DFT results

## ordered Ba0.5Ca0.5Ga2 (space group Pmmm)
MACE-MPA-0 (machine-learned potential) results
remark: without LO-TO splitting
highest phonon wavenumber at q = 0 (without LO–TO splitting): 204 cm⁻¹

## delta1-molybdenum mononitride, -3% (10-10) biaxial strain, out-of-plane dimension fixed
DFT-PBEsol results
remark: without LO-TO splitting
highest phonon wavenumber at q = 0 (without LO–TO splitting): 593 cm⁻¹

## beta-stannous selenide (space group Cmcm), +2% (010) biaxial strain, out-of-plane dimension fixed
rev-vdW-DF2 results
remark: without LO-TO splitting
highest phonon wavenumber at q = 0 (without LO–TO splitting): 162 cm⁻¹

## hexagonal BaTiO3 (space group P63/mmc), +2% uniaxial strain along [1-100]
rigid-ion Morse (force field) results
remark: without LO-TO splitting
highest phonon wavenumber at q = 0 (without LO–TO splitting): 813 cm⁻¹
measured: unstrained BaTiO3 (tetragonal perovskite, P4mm): highest zone-centre phonon = 520 cm⁻¹ (powder, 300 K, Raman spectroscopy)

## ordered InP0.25As0.75 (space group Cmm2), (100)-plane biaxial strain: +3.6%
PET-OMAD-S+D3(BJ) (machine-learned potential) results
remark: without LO-TO splitting
highest phonon wavenumber at q = 0 (without LO–TO splitting): 297 cm⁻¹

## vacancy-ordered double perovskite cesium hexachlorotellurate(IV) (space group Fm-3m), (001)-plane biaxial strain: -2%
DFT-PBEsol results
remark: without LO-TO splitting
highest phonon wavenumber at q = 0 (without LO–TO splitting): 280 cm⁻¹
measured: unstrained Cs2TeCl6 (Fm-3m): highest zone-centre phonon = 286 cm⁻¹ (powder, Raman)

## cubic disilver oxide (space group Pn-3m), (001)-plane biaxial strain: -1.5%
DFT-PBEsol results
remark: without LO-TO splitting
highest phonon wavenumber at q = 0 (without LO–TO splitting): 577 cm⁻¹
measured: unstrained Ag2O (Pn-3m): highest zone-centre phonon = 540 cm⁻¹ (powder, 300 K, far-infrared absorption)

## red copper oxide (space group Pn-3m)
rigid-ion Morse (force field) results
remark: without LO-TO splitting
highest phonon wavenumber at q = 0 (without LO–TO splitting): 706 cm⁻¹
measured: highest zone-centre phonon = 79 meV (Γ4- (Γ15-) mode)

## ordered Ca0.5Sr0.5TiO3 (space group Fm-3m)
DFT-PBEsol results
remark: without LO-TO splitting
highest phonon wavenumber at q = 0 (without LO–TO splitting): 857 cm⁻¹

## aluminium nitride (space group F-43m), (111)-plane biaxial strain: -1%
DFT-r2SCAN results
remark: without LO-TO splitting
highest phonon wavenumber at q = 0 (without LO–TO splitting): 683 cm⁻¹
measured: AlN (F-43m): highest zone-centre phonon = 646 cm⁻¹ (film, infrared spectroscopic ellipsometry)

## AuBSe2 (space group P3m1)
DFT-r2SCAN results
remark: without LO-TO splitting
highest phonon wavenumber at q = 0 (without LO–TO splitting): 766 cm⁻¹

## ordered Si0.5Ge0.25Sn0.25 (space group Pmm2)
GFN1-xTB (tight binding) results
remark: without LO-TO splitting
highest phonon wavenumber at q = 0 (without LO–TO splitting): 457 cm⁻¹

## intermetallic LaAg2Al3 (space group P6/mmm)
DFT-PBEsol results
remark: without LO-TO splitting
highest phonon wavenumber at q = 0 (without LO–TO splitting): 382 cm⁻¹

## LiBeAs (space group P4/nmm), +0.75% biaxial strain in the (110) plane
DFT-PBE results
remark: without LO-TO splitting
highest phonon wavenumber at q = 0 (without LO–TO splitting): 552 cm⁻¹

## zinc-blende mercury(II) selenide (space group F-43m)
PET-MAD-S 1.6 (machine-learned potential) results
remark: without LO-TO splitting
highest phonon wavenumber at q = 0 (without LO–TO splitting): 111 cm⁻¹
measured: highest zone-centre phonon = 132 cm⁻¹ (far-infrared reflectivity)

## ordered W0.5Mo0.5O3 (space group P4/nmm)
DFT-PBE results
remark: without LO-TO splitting
highest phonon wavenumber at q = 0 (without LO–TO splitting): 1029 cm⁻¹